Computed values

At the LDA level, FePtB2 (#38) (cell parameters taken from FeNiB2) shows a N(E) within ~0.2 eV of EF of 0.512 states/eV per atom, a ⟨vF⟩ of 2.748 10⁵ m/s, a spin polarisation of the electronic states near the Fermi level of -12.55 % and a largest local magnetic moment (spin contribution) of 0.151 μ_B.
According to PBE0, HfTi3O8 (#21) (+4.5% biaxial strain parallel to (010)) has a calculated band-gap energy of 4.14 eV.
According to SevenNet-l3i5 (machine-learned potential), Pt2GeSi (#31) (-0.5% biaxial strain parallel to (010)) has a volume of 16.2 A^3/atom.
At the PBE+D3 level, rock-salt AgF (Fm-3m) (remark: doubtful) shows a N(E) within ~0.2 eV of EF of 0.152 states/eV per atom.
According to PBE, Ga3Al5As8 (#156) (+1.2% biaxial strain parallel to (11-20)) has a CBM effective mass of 0.06 mₑ.
At the PBEsol level, Co3NiSi8 (#65) (-3% biaxial strain parallel to (001)) shows an a-axis length of 7.313 Å, a b lattice parameter of 10.33 Å, a unit-cell parameter c of 3.852 Å, a density of 5.255 g/cm^3, an average nearest-neighbour interatomic distance of 2.249 Å and a minimum distance from Co to its nearest neighbors of 2.243 Å.
According to PBE, δ-niobium nitride has a N(E) within ~0.2 eV of EF of 0.439 states/eV per atom and a ⟨vF⟩ of 8.734 10⁵ m/s.
According to WC, B2AsSb (#115) (-2% biaxial strain parallel to (001)) has an energy relative to the unstrained structure of 10.04 meV atom⁻¹ and a mean in-plane stress (negative in compression) of -5.229 GPa.
At the r2SCAN0 level, LiCaGaAs2 (#156) (-3.6% biaxial strain parallel to (0001)) shows a calculated band-gap energy of 1.58 eV.
According to PBE, Ag3BO3 (silver orthoborate) (#167) (+1.5% biaxial strain parallel to (0001)) has a volume of 14.3 A^3/atom. As measured, unstrained Ag3BO3 (R-3c) has a volume of 13.59 Å³/atom (diffraction).
At the LDA level, Ag3Sb (#221) (P = 15 GPa) shows a N(E) within ~0.2 eV of EF of 0.266 states/eV per atom.
According to PET-OMat-S (machine-learned potential), Mg2ZnO3 (#164) (-2% biaxial strain parallel to (0001)) (remark: without LO-TO splitting) has an ω_max(Γ) of 619 1/cm.
At the r2SCAN level, KF (potassium fluoride) (#225) (+0.8% biaxial strain parallel to (001)) shows an energy relative to the unstrained structure of 0.269 meV atom⁻¹ and a mean in-plane stress (negative in compression) of 0.671 GPa.
According to PBE, BiNbO4 (Cmmm) (remark: doubtful: it includes the strain energy of another functional's geometry) has a ΔEf of -1.90 eV atom⁻¹.
According to MACE-MPA-0 (machine-learned potential), CsBaClI2 (#123) has an arithmetic mean of the Voigt and Reuss shear moduli of 5.48 GPa, a VRH Young's modulus of 14.20 GPa, a C11 of 26.63 GPa, a C12 of 2.15 GPa, a C13 of 2.69 GPa and a C33 of 37.48 GPa.
At the PBE level, a 2D slab of MgCl2 (magnesium chloride) shows an average in-plane Young's modulus Y2D of 34.61 N/m.
At the PET-MAD-S 1.6 (machine-learned potential) level, SiO2 (silica) (#1) (-2.4% biaxial strain parallel to (001)) shows an energy relative to the unstrained structure of 5.064 meV atom⁻¹ and a mean in-plane stress (negative in compression) of -1.748 GPa.
At the LDA level, In2AlN3 (#156) shows a calculated Eg^dir of 0.447 eV.
According to r2SCAN, TaReMo2P4 (#25) has a N(E) within ~0.2 eV of EF of 0.342 states/eV per atom.
At the PBEsol level, TaIrCo2 (#123) shows a N(E) within ~0.2 eV of EF of 0.812 states/eV per atom and a ⟨vF⟩ of 3.121 10⁵ m/s.
According to HSE06@PBE, HfSSe (#156) (-1.5% uniaxial deformation along [0001]) has a calculated Eg^dir of 2.538 eV.
At the PBE level, Mo2V2S7Se (#156) (remark: doubtful: it includes the strain energy of another functional's geometry) shows a ΔEf of -0.87 eV atom⁻¹.
According to PBE, CrH2 (chromium dihydride) (#225) (cell parameters taken from VH2) (remark: doubtful) has a magnetization M of 0.38 μ_B/atom.
According to PBE, La2Co3 (#64) has a d_max from Co to its first coordination shell of 2.459 Å.
According to PBEsol, In4Ga3AlN8 (#156) ((11-20)-plane biaxial strain: -1.5%, cell clamped out of plane) has an energy relative to the unstrained structure of 7.376 meV atom⁻¹ and a mean in-plane stress (negative in compression) of -5.962 GPa.
At the PBE level, InAlSe3 (#12) shows a ΔEf of -0.60 eV atom⁻¹.
At the r2SCAN level, InScN2 (#8) shows a CBM effective mass of 0.27 mₑ.
According to PBE, ZnSO4 (zinc sulphate) (#216) (P = 3 GPa) (remark: doubtful) has a hole effective mass (harmonic mean over directions) of 6.566 mₑ.
At the PBE level, Co2Fe3 (#166) shows a N(E) within ~0.2 eV of EF of 1.089 states/eV per atom, a spin polarisation of the electronic states near the Fermi level of -63.15 % and a largest local magnetic moment (spin contribution) of 2.565 μ_B.
According to SevenNet-l3i5 (machine-learned potential), Tl3IrF6 (#225) has a ΔEf of -1.66 eV atom⁻¹.
At the PW91 level, hcp palladium shows a lowest ω_opt(Γ) (< 0 if imaginary) of 63.29 1/cm.
At the PBE level, Y6AlC2Pb (#123) ((001)-plane biaxial strain: -3%, cell clamped out of plane) (remark: doubtful: it includes the strain energy of another functional's geometry) shows an energy relative to the unstrained structure of 78.03 meV atom⁻¹.